## SiC [I-4m2], -1% biaxial strain in the (001) plane
r2SCAN results
density of electronic states g(E) within roughly 0.2 eV on either side of the Fermi level: 0.199 states/eV per atom
direction-averaged in-plane stress σ_ip (positive for tension): -2.221 GPa

## Fe2Pt [R32]
vdW-DF results
total magnetic moment per atom: 1.96 μ_B/atom

## PtPdSe2S2 [P21/c]
PBEsol results
distance from palladium to the closest atom in its first coordination shell: 2.329 angstrom
longest Pd bond length in the first coordination shell: 2.426 angstrom

## rhombohedral Cs2ZrBr3I3 [R3m], biaxially strained by +2% in the (0001) plane
r2SCAN results
remark: doubtful
electron band mass: 1.64 m₀

## orthorhombic SrBiO2I [Cmcm], biaxially strained by +1% in the (010) plane
PBE0@PBE results
calculated energy band gap: 4.48 eV

## Cu2CdSnO4 [C2/m], -2% biaxial strain in the (001) plane
PBEsol results
longest O bond length in the first coordination shell: 2.254 angstrom
strain perpendicular to the (001) plane: 2.221 %

## tetragonal AuTlTe2 [I-4m2], biaxially strained by -2.25% in the (001) plane
PBEsol+D4 results
lowest zone-center optical phonon frequency (negative if imaginary): 43.42 cm^-1

## monoclinic Nb3WO8 [P2/m], biaxially strained by +1% in the (001) plane
SCAN results
density of electronic states g(E) within roughly 0.4 eV on either side of the Fermi level: 0.423 states/eV per atom

## tungsten telluride, 2D sheet
PW91 results
E_vac − E_CBM: 3.71 eV

## InGaAs2 [P3m1], on the lattice of InGaSb2
PBEsol results
lowest zone-center optical phonon frequency (negative if imaginary): 53.05 cm^-1

## Cd3HgTe4 [Pm], +1.5% uniaxial strain along [010]
PBE+D3 results
calculated lowest direct band-gap energy E_dir: 0.156 eV
measured: Cd0.75Hg0.25Te (alloy, F-43m): optical gap = 1.15 eV (film, electrodeposited as x = 0.72, annealed at 300 C with Hg loss, optical absorption)

## fluorite cadmium(II) fluoride [Fm-3m], -1.5% [110] uniaxial strain
PBEsol results
atomic volume: 13.1 Å3/atom
measured: unstrained CdF2 (Fm-3m): volume = 13.03 Å³/atom (diffraction)